First-principles data

At the DFT-PBE level, lithium hydride (LiH) (space group Fm-3m, #225) shows a bulk modulus K of 37 GPa. Experimentally, LiH (Fm-3m) has a bulk modulus of 32.35 GPa (from measured elastic constants).
According to DFT-PBE, wurtzite InP (space group P63mc) has a bulk modulus K of 59 GPa. Measurements on InP (F-43m) find a bulk modulus of 71 GPa (from measured elastic constants).
At the PET-MAD-S 1.6+D3(BJ) (machine-learned potential) level, Ga1 In1 Se2 (space group R3m, #160) shows a bulk modulus K of 32 GPa.
At the MACE-MPA-0 (machine-learned potential) level, FeIrPdNi (space group Pmmm) shows a bulk modulus K of 210 GPa.
At the optB88-vdW level, delta-titanium nitride shows a bulk modulus K of 283 GPa. In experiments on TiN (Fm-3m), the bulk modulus is 277 GPa.
At the PET-MAD-S 1.6 (machine-learned potential) level, Cd1 F4 Sr1 (space group P4/nmm, #129) shows a bulk modulus K of 90 GPa.
According to optB88-vdW, wurtzite SiGe has a bulk modulus K of 71 GPa.
According to PET-OMAD-S (machine-learned potential), Ge1 Pb1 (space group F-43m, #216) has a bulk modulus K of 39 GPa.
According to WC, wurtzite GaSb (space group P63mc) has a bulk modulus K of 50 GPa. Measurements on GaSb (zincblende, F-43m) find a bulk modulus of 57 GPa.
At the optB88-vdW level, 1T-TiSSe (space group P3m1, #156) shows a bulk modulus K of 39 GPa.
At the PET-OMat-S+D3(BJ) (machine-learned potential) level, Bi4 Sb2 Te9 (space group C2/m, #12) shows a bulk modulus K of 37 GPa.
According to DFT (LDA), Ge1 Si7 (space group I-42m, #121) has a bulk modulus K of 90 GPa.
At the PW91 level, L12 YIn₃ shows a bulk modulus K of 54 GPa.
According to MACE-MPA-0 (machine-learned potential), titanium orthosilicate (TiSiO₄) (space group F-43m, #216) has a bulk modulus K of 105 GPa.
At the PET-MAD-S 1.6+D3(BJ) (machine-learned potential) level, In4 S2 Se1 Te1 (space group P3m1, #156) shows a bulk modulus K of 29 GPa.
At the SevenNet-0 (machine-learned potential) level, Al1 Ga2 N3 (space group P3m1, #156) shows a bulk modulus K of 188 GPa.
According to PET-OMat-S (machine-learned potential), RuCo2Ni (space group P-6m2) has a bulk modulus K of 196 GPa.
According to DFT-r2SCAN, FeSi-type ruthenium monosilicide has a bulk modulus K of 222 GPa.
According to DFT-PBE, calcium metaantimonate (CaSb₂O₆) (space group Fm-3m, #225) (remark: doubtful) has a bulk modulus K of 159 GPa.
At the DFT (LDA) level, boron antimonide (BSb) (space group F-43m, #216) shows a bulk modulus K of 112 GPa.
At the DFT-r2SCAN level, B2 ScCu shows a bulk modulus K of 95 GPa.
At the MACE-MPA-0 (machine-learned potential) level, Nb1 Si2 Zr1 (space group Pmc2₁, #26) shows a bulk modulus K of 169 GPa.
According to MACE-MPA-0 (machine-learned potential), Co3 Ir2 Ru1 (space group P3m1, #156) has a bulk modulus K of 278 GPa.
At the DFT-r2SCAN level, Pt2 Y1 (space group Fd-3m, #227) shows a bulk modulus K of 179 GPa.
According to SevenNet-0 (machine-learned potential), Si1 Sn3 (space group P-4m2, #115) has a bulk modulus K of 48 GPa.
According to SevenNet-0 (machine-learned potential), Ir2 Ni1 Pt1 Si4 (space group Pm, #6) has a bulk modulus K of 154 GPa.
According to WC, In1 N2 Sc1 (space group R-3m, #166) has a bulk modulus K of 193 GPa.
At the PET-OMat-S (machine-learned potential) level, Ir1 Pd1 Pt2 Si4 (space group Pm, #6) shows a bulk modulus K of 177 GPa.
According to PBE+D3, S1 Sb2 Te2 (space group R3m, #160) has a bulk modulus K of 39 GPa.
At the SevenNet-l3i5 (machine-learned potential) level, Al1 B2 P3 (space group Imm2, #44) shows a bulk modulus K of 152 GPa.
According to SevenNet-l3i5 (machine-learned potential), Ge1 Hf2 Si1 V2 (space group P4mm, #99) has a bulk modulus K of 148 GPa.
At the PET-OMat-S (machine-learned potential) level, Ru2Co2PdNi3 (space group Pmm2) shows a bulk modulus K of 190 GPa.